Simulation summary

TlSe-type In0.5Ga0.5Te by DFT-PBEsol → volume 28.5 Å³/atom
Ag2BaIn2 [P4/nmm] by DFT-HSE06 (remark: doubtful: it includes the strain energy of another functional's geometry) → energy of formation -0.32 eV/atom
BaCaZn [I4mm], (110) surface, 13.6 Å film by optB86b-vdW → density of states within about 0.2 eV of the Fermi level 1.027 states/eV per atom
Al2As3Ga6N5 [P1], neutral vacant nitrogen site (Va_N) (site 1 of 5), 32-atom cell by DFT (LDA) → density of states within about 0.4 eV of the Fermi level 0.130 states/eV per atom
UNI [P4/nmm] by BEEF-vdW → volume 25.8 Å³/atom; vs lab value: volume 24.43 Å³/atom (diffraction)
MgPt2Ga [P4/mmm] by HLE17 → density of states within about 0.4 eV of the Fermi level 0.326 states/eV per atom
AlBiCa2O6(010) slab [P2_1/c], 5.6 Å film by DFT-PBEsol → surface energy 1.12 J/m2
CdSe6Sn5(010) slab [C2/m], 18.8 Å film by DFT-HSE06 → ionization energy 4.57 eV
H4K4S3Se [P1] by DFT-r2SCAN → energy of formation -0.84 eV/atom
N4Ta2TiZr [Pmm2] by DFT-r2SCAN → lattice constant a 3.003 Å, lattice constant b 5.450 Å, lattice constant c 5.226 Å
Sc2IrPt3 [R-3m] by DFT-HSE06 → volume 17.1 Å³/atom
Fe3Li4NbO12 [P2], substitutional manganese on the iron site (Mn_Fe) (site 2 of 3), 1 in 6 by DFT-r2SCAN (remark: not the ground state) → lattice constant a 4.812 Å, lattice constant b 8.124 Å, lattice constant c 4.886 Å, mean distance from the doped site to its 6 nearest neighbours 1.880 Å, change in volume per atom 0.546 %
MgS8Sr3Y3 [R-3m], neutral vacant strontium site (Va_Sr), 30-atom cell by DFT-r2SCAN → density of states within about 0.4 eV of the Fermi level 0.000 states/eV per atom
Au5Cu6Pt(001) slab [Immm], 5.9 Å film by DFT-HSE06 → work function 4.72 eV
Rh2Sn2Sr [P4/nmm], neutral antisite rhodium on the tin sublattice (Rh_Sn) (4-fold site), 30-atom cell by DFT-HSE06 → density of states within about 0.4 eV of the Fermi level 0.429 states/eV per atom
ClHg8I3N4 [P-3m1] by PET-OMat-S (machine-learned potential) → shear modulus (Hill average) 15.78 GPa, Young's modulus (Hill average) 42.60 GPa, highest zone-centre vibration of the computed cell 636.5 cm⁻¹, Poisson's ratio (Hill average) 0.349, longitudinal speed of sound in a polycrystal 3.051 km/s, transverse speed of sound in a polycrystal 1.468 km/s
CaNb3O8 [Cm] by mBEEF → density of states within about 0.4 eV of the Fermi level 0.242 states/eV per atom
CoNi2Zn(10-10) slab [R-3m], 3.6 Å film by DFT-r2SCAN → mean distance to the nearest neighbour 2.393 Å, distance between the film's outermost nuclei 3.524 Å, shortest distance between two atoms 2.356 Å
B2CoCr2(101) slab [P4/mbm], 6.5 Å film by r2SCAN+rVV10 (remark: doubtful: it includes the strain energy of another functional's geometry) → surface energy 3.69 J/m2
SbGaSe2Te [Pm], sheet, 2 layers by r2SCAN+D3(BJ) → theoretical smallest direct gap 0.653 eV
Ru3S2Sn2 [R-3m], neutral hydrogen interstitial defect (H_i), 28-atom cell, from the pure elements by DFT-r2SCAN → defect formation energy 0.00 eV
BaGe2Mn2 [I4/mmm], substitutional cesium on the barium site (Cs_Ba), 1 in 5 by DFT-PBEsol → density of states within about 0.4 eV of the Fermi level 0.609 states/eV per atom, spin polarisation near the Fermi level -38.23 %, net spin moment of the cell 22.07 μB, largest spin moment on one atom 2.334 μB
TiNiAl2 [Cmcm] by MEAM (force field) (remark: doubtful: it relaxed to a cell whose proportions differ from the given one's by over 8%; without LO-TO splitting) → top optical phonon 438 cm-1
ZnAs2 (zinc diarsenide) [P4_32_12], (001) slab, 14.5 Å film by PBEsol+U → ionization energy 4.78 eV